Simulation summary

According to PET-OMat-S (machine-learned potential), Ti₂FeIr₂CuGa₂ [P-4m2, tetragonal] (67% unlike-species pairs, P-4m2 ordering) has a V/N of 14.0 Å3/atom.
According to PET-OMat-S (machine-learned potential), Rb4ZnCdGeSn [Cm] (Cm order with 67% unlike pairs) has a V/N of 39.9 Å3/atom.
According to EAM (force field), Ni5PtCu10 [Cmmm] has a V/N of 11.5 Å3/atom.
At the r²SCAN level, Nb₂PtAg₃ [Pmm2, orthorhombic] shows a V/N of 16.8 Å3/atom.
At the rVV10 level, Te₂BiAsCl₂ [Cm, monoclinic] shows a V/N of 30.7 Å3/atom.
According to MACE-MPA-0+D3(BJ) (machine-learned potential), Pb₂HfTiO₆ [Fm-3m, cubic] has a V/N of 13.2 Å3/atom.
According to rev-vdW-DF2, Ga₄S₃Se₂Te [Cm, monoclinic] has a V/N of 22.1 Å3/atom.
Measurements on unstrained BaB2O4 (R3c) find a volume of 13.66 Å³/atom (163 K, diffraction). According to PET-OMat-S (machine-learned potential), BaB2O4 [R3c] (-1% uniaxial strain along [0001]) has a V/N of 14.3 Å3/atom.